First-principles data

According to PBEsol+DMFT, CrCo3S6 (space group R-3) has a highest long-lived on-site d-electron moment in the paramagnetic (PM) phase of 1.383 μ_B, a largest instantaneous d-shell moment m_inst of 2.260 μ_B and a mass enhancement factor of 2.068.
According to B1WC, orthorhombic elemental fluorine (F) (space group Pbca, No. 61) has a calculated E_g of 5.06 eV.
At the r2SCAN level, Cr3NiSi4 (space group R3) shows a density of electronic states g(E) within roughly 0.2 eV on either side of the Fermi level of 0.673 states/eV per atom.
At the mBEEF level, trigonal AlSbSiS (space group P3m1, No. 156) shows an effective mass of electrons of 0.51 m₀.
At the HSEsol level, tetragonal Rh4CuAl5 (space group P4/mmm, No. 123) (biaxial ε_∥ = -2.4%, (001) plane) shows a calculated E_g of 0.00 eV.
According to LDA, rock-salt TiN (space group Fm-3m) has a mean atomic volume of 9.1 Å³ per atom. In experiments on TiN (Fm-3m), the volume is 9.49 Å³/atom (diffraction).
At the MACE-MPA-0 (machine-learned potential) level, orthorhombic Sc3ZnO (space group Cmcm, No. 63) (remark: without LO-TO splitting) shows a highest optical phonon frequency at Γ of 331 cm⁻¹.
According to HSE06+D3(BJ), monoclinic Hf2TiTe6 (space group C2/m, No. 12) (remark: doubtful: it includes the strain energy of another functional's geometry) has an enthalpy of formation of -0.87 eV per atom.
At the vdW-DF3-opt1 level, rhombohedral ordered Hg0.4Zn0.6Te (space group R3m, No. 160) (remark: doubtful: it includes the strain energy of another functional's geometry) shows an enthalpy of formation of -0.24 eV per atom.
At the r2SCAN level, orthorhombic NiSiS (space group Pca2_1, No. 29) (same cell size and shape as PtSiS) shows a hole effective mass (harmonic mean over directions) of 0.416 m₀.
At the BLYP+D3 level, tetragonal copper cadmium germanium selenide (uniaxial strain ε = -2.4% along [110]) shows a calculated E_g of 0.00 eV. Measurements on unstrained Cu2CdGeSe4 (tetragonal stannite, I-42m) find a band gap of 1.2 eV (single crystal, 300 K, optical absorption).
At the TASK level, Cu2Sb2O2SSe (space group P4mm) shows an effective mass of electrons of 0.28 m₀.
At the PBEsol level, LaInHgS3 (space group Cmcm) (-0.5% uniaxial strain along [100]) shows an effective mass of electrons of 0.44 m₀.
At the PBEsol level, tetragonal PbCdSeTe (space group P-4m2, No. 115) shows a mean atomic volume of 36.6 Å³ per atom.
At the r²SCAN+D3(BJ) level, triclinic C5H13N3O3 (space group P-1, No. 2) (biaxial ε_∥ = -2%, (001) plane) (remark: doubtful) shows a hole effective mass (harmonic mean over directions) of 7.079 m₀.
At the PBEsol level, NaTi2O4 (space group Pnma) shows an enthalpy of formation of -2.85 eV per atom.
According to PBEsol, trigonal Nb3Co2NiSi3 (space group P3m1, No. 156) (uniaxial [0001] strain of +2%, laterally clamped) has a reflectance (589 nm) of 54.15 %, a 589 nm refractive index of 4.867, an extinction coefficient at 589 nm of 2.835, a 193 nm refractive index of 1.398 and an extinction coefficient at 193 nm of 2.628.
At the PET-OMAD-S (machine-learned potential) level, cubic V6RhGa (space group Pm-3, No. 200) (biaxial ε_∥ = -2.25%, (110) plane) shows a mean atomic volume of 12.8 Å³ per atom.
At the r2SCAN level, orthorhombic ordered Ca2Si0.5Ge0.5O4 (space group Cmmm, No. 65) shows a calculated E_g of 4.75 eV.
According to LDA, cubic MgLa3Ru (space group Pm-3m, No. 221) has a density of electronic states g(E) within roughly 0.2 eV on either side of the Fermi level of 0.923 states/eV per atom.
According to TPSSh, trigonal Sb4TeSe3I4 (space group P3m1, No. 156) has a calculated E_g of 1.61 eV.
At the AM05 level, SnGeGa4Se8 (space group R3m) (on the lattice of SnGeIn4Se8) shows a density of electronic states g(E) within roughly 0.4 eV on either side of the Fermi level of 0.380 states/eV per atom.
According to PBEsol, tetragonal Mg4CuGa (space group I422, No. 97) (pressure: 6 GPa) has a reflectance (589 nm) of 80.72 %, a 589 nm refractive index of 1.628, an extinction coefficient at 589 nm of 5.183, a 193 nm refractive index of 0.339 and an extinction coefficient at 193 nm of 1.689.
At the PET-OMat-S (machine-learned potential) level, tetragonal HfCr4Al3 (space group P4/mmm, No. 123) shows a bulk elastic modulus of 112 GPa.
According to AM05, hexagonal TaSnSe2 (space group P6_3/mmc, No. 194) has a density of electronic states g(E) within roughly 0.2 eV on either side of the Fermi level of 0.358 states/eV per atom.
At the PBEsol level, monoclinic TiMoFe2As4 (space group Pm, No. 6) shows an enthalpy of formation of -0.37 eV per atom.
According to HSE06, hexagonal Zr2InN (space group P6_3/mmc, No. 194) (uniaxial strain ε = +1% along [0001]) has a mean atomic volume of 17.4 Å³ per atom.
At the r2SCAN level, triclinic CaCuAuSn2 (space group P-1, No. 2) shows a density of electronic states g(E) within roughly 0.4 eV on either side of the Fermi level of 0.370 states/eV per atom and an energy per atom referenced to the P2/c atomic arrangement of -1.729 meV atom⁻¹.
At the PET-MAD-S 1.6 (machine-learned potential) level, trigonal Sc3NiZn2 (space group P-3m1, No. 164) shows a mean atomic volume of 17.4 Å³ per atom.
According to LDA, hexagonal UIr3B2 (space group P6/mmm, No. 191) (uniaxial strain ε = +1.5% along [0001]) has a density of electronic states g(E) within roughly 0.2 eV on either side of the Fermi level of 1.323 states/eV per atom, a spin polarisation in the vicinity of the Fermi level of 68.59 %, a max. atomic spin moment m_s of 1.669 μ_B, an energy difference ΔE with respect to the unstrained lattice of 2.093 meV atom⁻¹ and a uniaxial tensile stress (negative in compression) of 3.820 GPa.
According to PBEsol, orthorhombic CsUTiTe5 (space group Pmma, No. 51) (+2.4% (001) biaxial strain, out-of-plane dimension fixed) has a net magnetic moment μ of 0.24 μB/atom.
According to optPBE-vdW, orthorhombic ordered CaAl1.5Ga2.5 (space group Amm2, No. 38) (biaxial ε_∥ = +2%, (010) plane) has a mean atomic volume of 21.7 Å³ per atom.